DFT results

formula  symmetry  case  functional  computed band gap Eg [eV]  experiment
tetragonal MnO₂ (manganese dioxide)  No. 102  -  PBE0  3.04  MnO2 (P42/mnm): band gap = 0.26 eV (powder)
orthorhombic Sn₄SSe₂Te  No. 47  shear strain of +2.25% between the [001] and [010] directions  r2SCAN  0.00  -
SrPbTiSnO6  Pmm2  on the lattice of BaSrTiSnO6  RPBE  2.86  -
trigonal MoReSSe₃  No. 156  pressurized to 1 GPa  PBE+D3(BJ)  0.00  -